Q: What does MVS give for IrAl$_3$ in P6$_3$/mmc?
A: The average DOS within approximately ±0.4 eV of the Fermi level is 0.159 states/eV per atom.

Task: estimate the GGA-PBEsol result for a ruthenium-for-tungsten substitution (Ru$_\text{W}$) in zinc tungsten oxide in P2/c (1 in every 4 substituted).
Answer: net μ$_{spin}$ per cell 2 μ_B and largest local magnetic moment (spin contribution) 0.897 μ_B

Task: estimate the r²SCAN result for Sc$_3$GaAl$_2$N$_6$ in P3m1.
Answer: unit-cell parameter a 3.309 Å and unit cell dimension c 15.84 Å

Q: What does GGA-PBEsol give for the PtNiSi (100) surface in P4/nmm (12.4 Å thin film)?
A: The computed bandgap energy is 0.00 eV.
In experiments on bulk PtNiSi (P-62m), the band gap is 0 eV (metallic, no gap).

Q: What does SevenNet-0 (machine-learned potential) give for Pd$_5$Ni in C2/m?
A: The V/N is 14.8 Å³/atom.

Task: estimate the r²SCAN result for ZrTiAg in I4mm.
Answer: unit-cell parameter a 3.127 Å, unit cell dimension c 11.75 Å, D$_{calc}$ 7.140 g/cc, average nearest-neighbor distance 2.867 Å and shortest interatomic distance 2.822 Å

Task: estimate the SevenNet-0 (machine-learned potential) result for ZrClBr$_2$ in Cmcm (remark: doubtful: it includes the strain energy of another functional's geometry).
Answer: ΔH$_f$ -1.61 eV atom⁻¹

Q: What does r²SCAN give for the Au$_4$Ag$_3$Al (110) surface in P4/mmm (6.3 Å thin film)?
A: The electron work function is 4.62 eV.

Q: What does r2SCAN+D3(BJ) give for the BaIr$_2$Sn$_2$ (010) surface in Fddd (8.6 Å thin film)?
A: The average DOS within approximately ±0.2 eV of the Fermi level is 0.550 states/eV per atom.

Task: estimate the vdW-DF2 result for CsYHgSe$_3$ in Cmcm.
Answer: computed bandgap energy 1.59 eV
In the lab, it shows a band gap of 2.54 eV (single crystal, (001) face, single-crystal optical absorption).

Task: estimate the MACE-MPA-0 (machine-learned potential) result for BaZnAlSi$_2$ in I$\bar{4}$m2 (remark: doubtful: it relaxed to a cell whose proportions differ from the given one's by over 8%).
Answer: bulk modulus K 49 GPa

Task: estimate the HSE result for the ZrFeSb (10$\bar{1}$0) surface in P6$_3$mc (11.2 Å thin film).
Answer: average DOS within approximately ±0.2 eV of the Fermi level 0.311 states/eV per atom, spin polarization ratio near the Fermi energy -18.56 % and largest local magnetic moment (spin contribution) 3.129 μ_B

Q: What does r²SCAN give for a gold-for-cadmium substitution (Au$_\text{Cd}$) in cadmium diphosphide in Pna2$_1$ (1 in every 8 substituted)?
A: The unit-cell parameter a is 9.869 Å, the length of lattice vector b is 5.419 Å, the unit cell dimension c is 5.160 Å, the average nearest-neighbor distance at the 4-coordinate dopant site is 2.478 Å and the relative variation of the volume per atom is -1.701 %.

Task: estimate the GGA-PBEsol result for the AgIn (10$\bar{1}$0) surface in P6/mmm (13.1 Å thin film).
Answer: electron work function 4.16 eV

Q: What does r2SCAN+D3(BJ)-ATM give for In substituting for Ir in Ca4IrO6 in R-3c (1 in 4)?
A: The net μ$_{spin}$ per cell is 4 μ_B and the largest local magnetic moment (spin contribution) is 0.676 μ_B.

Task: estimate the r²SCAN result for Sn substituting for Ta in M-YTaO4 in C2/c (1 in 4).
Answer: energy of substitution 7.38 eV

Q: What does r2SCAN+rVV10 give for CsK$_2$CoO$_2$ in I4/mmm?
A: The largest local magnetic moment (spin contribution) is 1.750 μ_B.

Q: What does HSE12s give for a sheet of astatine in Cmce (2 ML)?
A: The ionization potential is 6.16 eV.

Task: estimate the rev-vdW-DF2 result for ordered Cd$_{0.875}$Hg$_{0.125}$O in Cmmm.
Answer: ΔH$_f$ -1.06 eV atom⁻¹

Q: What does optB88-vdW give for GeSi$_6$C$_6$Sn in Cm?
A: The average DOS within approximately ±0.4 eV of the Fermi level is 0.072 states/eV per atom.

Q: What does HSE give for the (010) surface of W2TiVO8 in Imm2 (10.1 Å film)?
A: The average DOS within approximately ±0.2 eV of the Fermi level is 0.085 states/eV per atom, the spin polarization ratio near the Fermi energy is 26.96 % and the largest local magnetic moment (spin contribution) is 1.608 μ_B.

Task: estimate the r²SCAN result for the barium zirconium oxide (11$\bar{2}$0) surface in R$\bar{3}$c (5.9 Å thin film).
Answer: surface energy 1.11 J/m2

Q: What does r2SCAN+SOC give for Y$_4$Rh$_3$Au in P4/mmm?
A: The average DOS within approximately ±0.4 eV of the Fermi level is 0.519 states/eV per atom.

Task: estimate the rVV10 result for I substituting for Br (site 1 of 4) in MoBr3 in Pmmn (1 in 24).
Answer: net μ$_{spin}$ per cell 0.000 μ_B and largest local magnetic moment (spin contribution) 1.776 μ_B

Task: estimate the r²SCAN result for ordered W$_{0.8}$Mo$_{0.2}$Si$_2$ in C2/m.
Answer: V/N 13.4 Å³/atom

Task: estimate the GGA-PBEsol result for a silver-for-copper substitution (Ag$_\text{Cu}$) in copper(II) tantalate in Imm2 (1 in every 4 substituted).
Answer: net μ$_{spin}$ per cell 2 μ_B and largest local magnetic moment (spin contribution) 0.535 μ_B

Task: estimate the r²SCAN result for an indium-for-copper substitution (In$_\text{Cu}$) (site 1 of 2) in kesterite Cu$_2$ZnGeTe$_4$ (1 in every 10 substituted).
Answer: unit-cell parameter a 6.090 Å, unit cell dimension c 12.11 Å, average nearest-neighbor distance at the 4-coordinate dopant site 2.807 Å and relative variation of the volume per atom 3.231 %

Q: What does HSE give for a fluorine-for-nitrogen substitution (F$_\text{N}$) in δ′-niobium(III) nitride in P6$_3$/mmc (25% F-doped)?
A: The average DOS within approximately ±0.4 eV of the Fermi level is 0.432 states/eV per atom.

Task: estimate the r²SCAN result for HfFe$_4$Al$_8$ in I4/mmm.
Answer: average DOS within approximately ±0.4 eV of the Fermi level 0.438 states/eV per atom, spin polarization ratio near the Fermi energy -23.22 % and largest local magnetic moment (spin contribution) 1.883 μ_B

Task: estimate the r²SCAN result for a lutetium-for-yttrium substitution (Lu$_\text{Y}$) (7-fold site) in Y$_4$Ir$_2$Pd in R$\bar{3}$m (1 in every 16 substituted).
Answer: average DOS within approximately ±0.4 eV of the Fermi level 0.480 states/eV per atom

Task: estimate the OFR2 result for a chlorine-for-fluorine substitution (Cl$_\text{F}$) (2-fold site) in NaAgTl$_2$F$_6$ in R3 (1 in every 18 substituted) (remark: doubtful: it includes the strain energy of another functional's geometry).
Answer: energy of substitution 1.25 eV

Task: estimate the HSE result for the SrMgZn (001) surface in P4/nmm (8.0 Å thin film).
Answer: computed bandgap energy 0.00 eV